ilmenite-type MgTiO₃ was studied in GGA-PBEsol, where its formation energy equals -3.02 eV per atom. Experimentally, it has a formation enthalpy of -1570 kJ/mol, or -3.26 eV/atom (298 K, Kubaschewski's thermochemical tables).

Ta2O5 (I4/mmm) (at 2 GPa) was studied in PET-OMAD-S (machine-learned potential), where its volume equals 18.6 Å³ per atom. In the lab, Ta2O5 (Pmmm) at ambient pressure shows a volume of 12.73 Å³/atom (diffraction).

trigonal Cd₃HgZn₂Te₆ (P3m1, No. 156) (P = 1.5 GPa) was studied in Stillinger-Weber (force field), where its volume equals 30.9 Å³ per atom.

monoclinic Y₃AlO₆ (Cm, No. 8) (+1.5% shear deformation between [100] and [010]) was studied in GGA-PBE, where its mean distance to the nearest neighbour equals 2.063 Å, its shortest distance from Al to its first shell of neighbours equals 1.742 Å and its longest distance from Al to its first shell of neighbours equals 1.910 Å.

Within WC, monoclinic Y₂HfTiO₇ (Cm, No. 8) is found to have a volume of 15.3 Å³ per atom.

Within HSE06@PBE, orthorhombic SnSi₂O₆ (C222, No. 21) (biaxial ε∥ = +1.6%, (001) plane) is found to have a calculated band gap of 5.16 eV.

Within GGA-PBEsol, Ti2N2O (I4/mmm) is found to have a formation energy of -2.06 eV per atom.

monoclinic In₃GaAlSb₅ (Cm, No. 8) (biaxial ε∥ = -1.5%, (100) plane) was studied in PET-OMat-S+D3(BJ) (machine-learned potential), where its volume equals 31.9 Å³ per atom.

Within revPBE, tetragonal WHfCN (P4/mmm, No. 123) (remark: doubtful: it includes the strain energy of another functional's geometry) is found to have a formation energy of -0.40 eV per atom.

tetragonal TaNbC₂ (P4/mmm, No. 123) was studied in GGA-PBEsol, where its lowest optical phonon at the zone centre (negative if imaginary) equals 181.3 cm⁻¹.

hexagonal GeTiO₄ (P6₃mc, No. 186) was studied in SevenNet-0 (machine-learned potential), where its energy relative to the P-6m2 order equals -11.71 meV/atom.

Within DFT-LDA, B2 ScRu (Pm-3m, No. 221) is found to have a density of states within about 0.2 eV of the Fermi level of 0.896 states/eV per atom, a mean Fermi velocity of 5.329 10⁵ m/s, a Drude plasma energy (mean over directions) of 7.550 eV and a resistivity times mean free path, ρλ (mean over directions) of 6.261 10⁻¹⁶ Ω m².

orthorhombic IrNiGeSi (Pmc2₁, No. 26) (uniaxial [010] strain of -1.5%) was studied in GGA-PBEsol, where its calculated band gap equals 0.00 eV.

Cu2PbSnTe4 (I-4) (+0.8% biaxial strain in the (100) plane) was studied in PBE+D3, where its calculated band gap equals 0.00 eV.

Within r2SCAN meta-GGA, orthorhombic PdAuSn₈ (C222, No. 21) (+3% (100) biaxial strain, out-of-plane dimension fixed) (remark: doubtful) is found to have a density of states within about 0.2 eV of the Fermi level of 0.404 states/eV per atom and an energy relative to the unstrained cell of 16.78 meV/atom.

Within GGA-PBEsol, TiVO4 (Cmmm) (-0.8% biaxial strain in the (100) plane) is found to have a magnetic moment of 0.17 μB per atom.